compound, symmetry, system, theory, remark, result, lab value
Ge2 Sb1 Sc1 Te5, P3m1, -, GLLB-SC, -, electron effective mass 0.60 electron masses, -
C3 Ge5, P-43m, -, DFT (LDA), -, shear modulus (Hill average) 113.7 GPa; Young's modulus (Hill average) 271.0 GPa; elastic constant C11 262.0 GPa; elastic constant C12 88.92 GPa; elastic constant C44 136.5 GPa; Poisson's ratio (Hill average) 0.192, -
Ga2 In1 P3, P3m1, uniaxial strain ∥ [0001]: -1%, DFT-PBEsol, -, lattice constant a 3.957 Å; lattice constant c 9.618 Å; density 4.420 g/cm³; mean distance to the nearest neighbour 2.374 Å; shortest distance from In to its first shell of neighbours 2.476 Å; longest distance from In to its first shell of neighbours 2.526 Å, -
BiSbSe3, Cm, -, PBEsol+D3(BJ), doubtful: it includes the strain energy of another functional's geometry, formation energy -0.3 eV per atom, -
Ga1 In3 S1 Se3, P3m1, under biaxial strain of -1.2% in the (0001) plane, PBEsol+D3, -, calculated band gap 0.6 eV, -
S1 Se7 W4, P3m1, under biaxial strain of +2.4% in the (0001) plane, GFN1-xTB (tight binding), -, calculated smallest direct gap 1.063 eV, -
L10 NiFe, -, -, EAM (force field), -, energy relative to the R-3m structure -138.1 meV/atom, -
Al1 O3 Y1, P3m1, -, DFT-PBE, -, formation energy -3.0 eV per atom, "Al1 O3 Y1 (perovskite, Pnma): formation enthalpy -1813.4 kJ/mol (298 K)"
Au1 Br2 K1, P-3m1, -, PET-MAD-S 1.6 (machine-learned potential), -, formation energy -0.9 eV per atom, -
Rb3CrH6, I4/mmm, -, DFT-PBEsol, -, density 3.133 g/cm³; mean distance to the nearest neighbour 2.048 Å; lattice constant a 5.911 Å; lattice constant c 9.542 Å; mean distance from the H site to its first shell of neighbours 1.733 Å, -
Li2NbAsO6, R3, -, DFT-PBEsol, -, calculated smallest direct gap 3.002 eV, -
Sc4GeAlC2, P-6m2, +1.5% uniaxial strain along [0001], DFT-PBEsol, -, density of states within about 0.2 eV of the Fermi level 0.463 states/eV per atom, -
GdLuO3, P3m1, -, SevenNet-0 (machine-learned potential), -, shear modulus (Hill average) 32.53 GPa; Young's modulus (Hill average) 90.79 GPa; elastic constant C11 236.6 GPa; elastic constant C12 150.4 GPa; elastic constant C13 99.06 GPa; elastic constant C33 172.8 GPa, -
hcp Cu, P63/mmc, +2% biaxial strain in the (0001) plane, DFT (LDA), doubtful, energy relative to the unstrained cell 8.797 meV/atom, -
Mn1 Sb2 V1, P-3m1, -, DFT-PBEsol, -, formation energy 0.0 eV per atom, -
O9 Re1 W2, P-3m1, under biaxial strain of +0.8% in the (0001) plane, PET-MAD-S 1.6 (machine-learned potential), -, volume 14 Å³ per atom, -
Hf1 Mo1 N2, P-3m1, -, PET-OMat-S (machine-learned potential), -, volume 11 Å³ per atom, -
Cd2 Mn1 Se1 Te2, Imm2, under biaxial strain of -2% in the (001) plane, DFT-PBEsol, -, lattice constant a 4.367 Å; lattice constant b 4.377 Å; lattice constant c 19.06 Å; density 5.598 g/cm³; mean distance to the nearest neighbour 2.661 Å; shortest distance from Mn to its first shell of neighbours 2.522 Å, -
β-NiAl, -, -, DFT-PBE, -, elastic constant C44 117.8 GPa; Poisson's ratio (Hill average) 0.308; longitudinal speed of sound in a polycrystal 6.530 km/s; transverse speed of sound in a polycrystal 3.442 km/s; elastic Debye temperature 498.9 K, "C44 112.1 GPa (B2), Poisson's ratio 0.31 (single crystal, aggregate average of measured single-crystal constants)"
Hf2 Mo1 O8 V1, Cmm2, -, DFT-PBEsol, -, calculated band gap 0.0 eV, -
K1 O3 Pd2, R-3m, under biaxial strain of +1% in the (0001) plane, DFT-PBE, -, lattice constant a 6.291 Å; lattice constant c 18.44 Å; density 4.728 g/cm³; mean distance to the nearest neighbour 2.168 Å; shortest distance from K to its first shell of neighbours 2.702 Å; longest distance from K to its first shell of neighbours 2.837 Å, "unstrained K1 O3 Pd2 (R-3m): a = 6.073, c = 18.777 Å (293 K, diffraction)"
Mo1 S2 Ta1 Te2, P-6m2, uniaxial strain ∥ [0001]: +1.6%, DFT (LDA), -, calculated band gap 0.0 eV, -
Ga1 In1 P1 Sb1, Pmm2, -, DFT (LDA), -, volume 26 Å³ per atom, -
C1 Si2, Cm, -, DFT-PBEsol, -, volume 13 Å³ per atom, -
SbTaO4, Pmn21, -, rSCAN, doubtful: it includes the strain energy of another functional's geometry, formation energy -2.2 eV per atom, -
Fe2 S1 Se1, P21/m, -, DFT-PBE, -, density of states within about 0.4 eV of the Fermi level 0.651 states/eV per atom; largest spin moment on one atom 2.609 μB, -
Nb1 O6 Ti2, P-3m1, -, PBE+U, -, magnetic moment 0.1 μB per atom, -
In1 Na1 Pd1, F-43m, at a pressure of 1.5 GPa, MACE-MPA-0 (machine-learned potential), -, volume 23 Å³ per atom, -
cubic SrTiO3, Pm-3m, at a pressure of 3 GPa, DFT-PBE, -, volume 12 Å³ per atom, SrTiO3 (Pm-3m) at ambient pressure: volume 11.85 Å³/atom (diffraction)
Al1 Ga5 N6, P3m1, -, DFT-PBEsol, -, volume 11 Å³ per atom, -
Cu1 S2 Ta1, P63mc, under biaxial strain of -1.5% in the (0001) plane, DFT-r2SCAN, -, density of states within about 0.2 eV of the Fermi level 0.023 states/eV per atom, -
N5 Nb3 Ta2, Cm, under biaxial strain of +1% in the (001) plane, DFT-PBE, -, volume 11 Å³ per atom, -